According to r²SCAN, tetragonal LiMg2Pd2Sb2 (No. 115) has a calculated electronic band gap of 0.00 eV.
At the r2SCAN+rVV10 level, triclinic CuZnSn3P5 (No. 1) shows a highest hole effective mass in any crystal direction of 1.29 m₀, an energy separation to the next band at the valence band maximum of 0.06 eV, a minimum energy separation to the next conduction band for states near the CBM of 1.81 eV, a closest approach in energy of the top valence band to the next lower band around the VBM of 0.01 eV, an abs(Ec↑ − Ec↓) of 0.00 eV and a magnitude of the exchange splitting of the valence band edge of 0.00 eV.
At the r²SCAN level, trigonal TiTaCAs (No. 164) shows a calculated electronic band gap of 0.00 eV.
At the BEEF-vdW level, triclinic PbInIBr2 (No. 2) shows a V/N of 44.4 Å³/atom.
At the the Wannier-Mott model (on r2SCAN's masses and permittivity) level, orthorhombic RbBaInAs2 (No. 36) shows an a_exc (Wannier-Mott) of 39.4 angstrom and a Wannier-Mott exciton binding energy of 0.021 eV.
In experiments on CsAgCl2 (Cmcm), the volume is 29.84 Å³/atom (diffraction). According to r²SCAN, CsAgCl2 (Cmcm) has a V/N of 30.1 Å³/atom.
At the r2SCAN+U level, rhombohedral Li2PbMnF6 (No. 146) shows a polarization switching barrier of 47.5 meV atom⁻¹.
At the r²SCAN level, TlCuZrS3 (Cmcm) shows a r2SCAN electronic dielectric constant of 9.37.
At the the Bethe-Salpeter equation (on r2SCAN's bands) level, HgSO3F (P-1) shows a BSE binding energy of the lowest singlet exciton of 1.356 eV, a splitting between the lowest singlet and the lowest bright exciton of 0.000 meV, an E(first non-dark singlet) − E(S1) of 0.000 meV, a total oscillator strength per unit volume of the lowest-energy bright exciton of 4.34 per nm³, a polarization-maximized oscillator strength of the lowest bright excitonic transition of 13.0 per nm³ and an E(S1) − E(T1) of 963.2 meV.
According to r²SCAN, cubic Sc3PbC (No. 221) has a ΔHf of -0.80 eV per atom.
According to r²SCAN, YPtAl (P-62m) has a hyperbolic bandwidth of 0.00 eV, a chroma C* of 4, a CIE 1976 lightness (L*) of 75, an a* (+ red, − green) of -3, a b* value of 2 and a smallest eigenvalue of the plasma frequency tensor of 2.92 eV.
At the r²SCAN level, orthorhombic KInF4 (No. 36) shows a static dielectric constant of 6.5.
According to r2SCAN+rVV10, ThTaN3 (Pnma) has a calculated minimum direct band gap of 0.95 eV.
At the r2SCAN, for the best-conducting or the mean polarisation level, orthorhombic YAu3 (No. 59) shows a first plasmon energy Ep (best-conducting or mean polarisation) of 11.84 eV.
At the HSE level, orthorhombic SrCaSi (No. 62) shows a calculated minimum direct band gap of 0.86 eV, a mass per unit volume of 2.84 g/cm³ and a formation energy ΔEcp relative to the most competing phases of -19 meV atom⁻¹.
At the HSE level, hexagonal LiZnSb shows a ΔHf of -0.46 eV per atom.
At the HSE level, Cr2Se2IBr (Pmmm) shows a calculated minimum direct band gap of 0.64 eV.
According to r²SCAN, orthorhombic MoAl3B8 (No. 69) has a magnetic moment per atom of 0.00 μ_B/atom.
At the r2SCAN, for the best-conducting or the mean polarisation level, monoclinic Sc2Zr3S7 (No. 12) shows a first plasmon energy Ep (best-conducting or mean polarisation) of 1.99 eV.
At the linear response in PBEsol level, hexagonal WCoP2 (No. 194) shows an electron-phonon coupling constant λ of 0.44.
At the r2SCAN+rVV10 level, orthorhombic NaTmTi2O6 (No. 31) shows a mass per unit volume of 5.96 g/cm³ and a formation energy ΔEcp relative to the most competing phases of -3 meV atom⁻¹.
At the r2SCAN+rVV10 level, rhombohedral KSrCeSbO6 (No. 146) shows a ΔHf of -2.71 eV per atom.
Experiment gives BaO (Fm-3m) a formation enthalpy of -553.5 kJ/mol. At the HSE level, BaO (F-43m) shows a ΔHf of -2.50 eV per atom.
According to Boltzmann equation in r2SCAN, SrRh2O4 (Pmmn) (temperature: 300, grain: 20) has an average lattice thermal conductivity at 300 K from the Boltzmann transport equation with r2SCAN of 23.27 W/(m·K), a 300 K lattice thermal conductivity (LTC) in the lowest-κ direction from r2SCAN Boltzmann transport calculations of 8.23 W/(m·K), a κL,max/κL,min at 300 K (r2SCAN, BTE) of 4.47, an average relative linewidth ⟨Γ/ω⟩ at 300 K from the r2SCAN phonon Boltzmann equation of 0.7 %, a relative coherence contribution to the lattice thermal conductivity at 300 K (BTE, r2SCAN) of 1 % and a lattice thermal conductivity κL at 300 K with 20 nm grains (r2SCAN) of 8.3 W/(m·K).